{"compound": "antiperovskite InSc3N", "system": "+1% axial strain in the [001] direction", "method": "mBEEF", "volume per atom [Å3/atom]": 18.0, "measured": "unstrained InSc3N (Pm-3m): volume 17.60 Å³/atom (diffraction)"}
{"compound": "Sc6O", "space_group": "P-31m", "method": "DFT-r2SCAN", "volume per atom [Å3/atom]": 21.1}
{"compound": "B11 CuTi", "method": "EAM (force field)", "volume per atom [Å3/atom]": 14.8, "measured": "volume 14.22 Å³/atom (diffraction)"}
{"compound": "SnInCuTeSe3", "space_group": "P1", "system": "-1.2% axial strain in the [010] direction", "method": "DFT-HSE06", "volume per atom [Å3/atom]": 28.5}
{"compound": "TaFeSr2O6", "space_group": "Fm-3m", "method": "AM05", "volume per atom [Å3/atom]": 12.6, "measured": "TaFeSr2O6 (P21/c): volume 12.57 Å³/atom (diffraction)"}
{"compound": "Ga6Ni5Mn", "space_group": "Immm", "system": "(001) biaxial strain, ε = +1%", "method": "PET-OMat-S (machine-learned potential)", "remark": "not the ground state", "volume per atom [Å3/atom]": 12.6}
{"compound": "C2N2S3", "space_group": "Pnma", "system": "at 8 GPa", "method": "rVV10", "volume per atom [Å3/atom]": 14.6, "measured": "C2N2S3 (Pnma) at ambient pressure: volume 20.20 Å³/atom (diffraction)"}
{"compound": "monoclinic barium bismuthate", "space_group": "C2/m", "method": "DFT-PBEsol", "volume per atom [Å3/atom]": 16.4, "measured": "volume 16.35 Å³/atom (diffraction)"}
{"compound": "Au3AgCo3", "space_group": "I4mm", "method": "PET-OMat-S (machine-learned potential)", "volume per atom [Å3/atom]": 15.0}
{"compound": "ordered NaLiMg0.5Zn0.5Te2", "space_group": "Cm", "system": "+3.6% axial strain in the [010] direction", "method": "DFT-HSE06", "volume per atom [Å3/atom]": 27.8}
{"compound": "C9H5N", "space_group": "P-1", "system": "at 2 GPa", "method": "rVV10", "volume per atom [Å3/atom]": 9.6, "measured": "C9H5N (P-1) at ambient pressure: volume 11.57 Å³/atom (173 K, diffraction)"}
{"compound": "C12H24N2Se2", "space_group": "P-1", "method": "r2SCAN+D3(BJ)", "volume per atom [Å3/atom]": 9.1}
{"compound": "W8Pt", "space_group": "I4/mmm", "system": "at 16 GPa", "method": "EAM (force field)", "volume per atom [Å3/atom]": 15.2}
{"compound": "AgNi3Al4", "space_group": "P-4m2", "system": "+0.8% axial strain in the [001] direction", "method": "DFT-r2SCAN", "volume per atom [Å3/atom]": 13.3}
{"compound": "SnZrS2Te2", "space_group": "P-3m1", "method": "DFT (LDA)", "volume per atom [Å3/atom]": 25.4}
{"compound": "PtAu2AgIn2", "space_group": "R3m", "system": "at 4.5 GPa", "method": "SevenNet-0 (machine-learned potential)", "volume per atom [Å3/atom]": 21.0}